Computed values

| Compound | Symmetry | System | observed | Method | Remark | Result |
|---|---|---|---|---|---|---|
| Al2 Ga1 In1 Sb4 | #160 | - | - | PBEsol | without LO-TO splitting | top optical phonon 319 cm⁻¹ |
| Co1 La1 O3 | #74 | ferromagnetic | Co1 La1 O3 (perovskite, pseudocubic): saturation moment per atom 0.7 μB (10 K, per Co, at 25 kOe in plane; epitaxial film, tensile-strained on SrTiO3/Si(100), SQUID magnetometry) | PBE | - | net moment 0.26 μB per atom |
| CaPtZnGa | R3m | on the lattice of SrPtZnGa | - | r2SCAN | - | calculated band gap 0.00 eV |
| wurtzite AlAs | - | - | AlAs (F-43m): volume 22.67 Å³/atom (diffraction) | PBE+D3(BJ) | - | volume 22.8 Å³ per atom |
| Mg4 O7 Zn3 | #160 | (0001)-plane biaxial strain: -0.5% | - | PBE | - | calculated band gap 2.37 eV |
| Dion–Jacobson RbLaTa2O7 | - | (110)-plane biaxial strain: +3% | RbLaTa2O7 (P4/mmm): optical gap 3.88 eV (roughly, at an unstated temperature, from a Tauc plot, on a powder) | LAK | - | calculated band gap 2.93 eV |
| Ge7 Si1 | #35 | (001)-plane biaxial strain: +1% | - | PET-OMat-S (machine-learned potential) | - | volume 23.8 Å³ per atom |
| Se5 Ta1 V1 | #107 | pressure: 2 GPa | - | PBE | - | volume 36.0 Å³ per atom |
| Fe1 Ni1 O2 | #12 | (100)-plane biaxial strain: +1% | - | PBE | - | lattice constant a 5.303 Å; lattice constant b 2.934 Å; lattice constant c 5.208 Å; density 6.295 g/cm³; mean distance to the nearest neighbour 2.100 Å; shortest distance from O to its first shell of neighbours 2.094 Å |
| CsCl-type TiPd | - | - | - | SCAN | - | density of states within about 0.2 eV of the Fermi level 1.352 states/eV per atom; mean Fermi velocity 3.848 10⁵ m/s |
| Br1 Cl1 K2 | #166 | - | - | r2SCAN | doubtful | hole mass (harmonic mean over directions) 1.823 m_e |
| Ir | - | - | bulk modulus 370 GPa (fcc) | PET-OMat-S (machine-learned potential) | - | bulk modulus 334 GPa |